Simulation summary

Compound	Symmetry	Case	experimental value	Theory	Remark	Highest zone-center phonon [cm-1]
Hf2S	P63/mmc, no. 194	-	-	AM05	without LO-TO splitting	326
NiSi	Pmmn, no. 59	[001], [010] shear strain component = +3.38%	NiSi (Pnma): highest zone-centre phonon = 398 cm⁻¹ (film, Raman scattering at room temperature)	GGA-PBEsol	without LO-TO splitting	418
NbTi2HfN4	P3m1, no. 156	-	-	MACE-MPA-0 (machine-learned potential)	without LO-TO splitting	636
C38-type AlMnGe	-	ε_[001] = +1%, uniaxial	-	GGA-PBEsol	without LO-TO splitting	328
SnNi6Sb	P-6m2, no. 187	-	-	SevenNet-l3i5 (machine-learned potential)	without LO-TO splitting	251
Gd2AsN	P4/mmm, no. 123	-	-	PET-OMat-S (machine-learned potential)	without LO-TO splitting	225
VCsS2	C2/c, no. 15	ε_[010] = -3%, uniaxial	-	SevenNet-l3i5 (machine-learned potential)	without LO-TO splitting	451
SnGe4Si	Imm2, no. 44	under an applied pressure of 3 GPa	-	r²SCAN	without LO-TO splitting	392
HgAu2SiS2Se2	C2, no. 5	at the lattice parameters of Ag2HgSiS2Se2	-	r²SCAN	without LO-TO splitting	474
AlCoPt2	P4/mmm, no. 123	-	-	HSE	without LO-TO splitting	252
Cd7Se5Te2	R3m, no. 160	-	-	GGA-PBEsol	without LO-TO splitting	192
TiMnRhPb	F-43m	-	-	HISS	without LO-TO splitting	251
Zn2CuRu	P4/mmm, no. 123	-	-	MACE-MPA-0 (machine-learned potential)	without LO-TO splitting	227
Cd2MgS2Se	I-4m2, no. 119	-	-	r²SCAN	without LO-TO splitting	337
RhAg2KF6	R-3, no. 148	at the lattice parameters of RbAg2RhF6	-	r²SCAN	without LO-TO splitting	497
La3As2Se	Immm, no. 71	at the lattice parameters of La3As2S	-	GGA-PBEsol	without LO-TO splitting	182
GaAgPtPd	I4/mmm, no. 139	+2% biaxial strain parallel to (001), zero out-of-plane strain	-	MACE-MPA-0 (machine-learned potential)	without LO-TO splitting	177
CaCdCu4O6	Pmm2	+3% biaxial strain in the (100) plane	-	GGA-PBEsol	without LO-TO splitting	588
ordered AlP0.25As0.5Sb0.25	Pmm2, no. 25	-	-	r²SCAN	without LO-TO splitting	419
Au2CaGe2	I4/mmm, no. 139	-	-	HSE	without LO-TO splitting	249
Rb3SbTe3	R3m, no. 160	-	-	r²SCAN	without LO-TO splitting	169
ordered In0.4Al0.6As0.8Sb0.2	R3m, no. 160	-	-	PET-OMAD-S (machine-learned potential)	without LO-TO splitting	359
D022 TaNi3	I4/mmm	-1.2% biaxial strain in the (100) plane	-	HSE	without LO-TO splitting	265
Hg2Zn3CdS5Se	Cm, no. 8	(001) in-plane biaxial strain of +3.6%	-	r²SCAN	without LO-TO splitting	305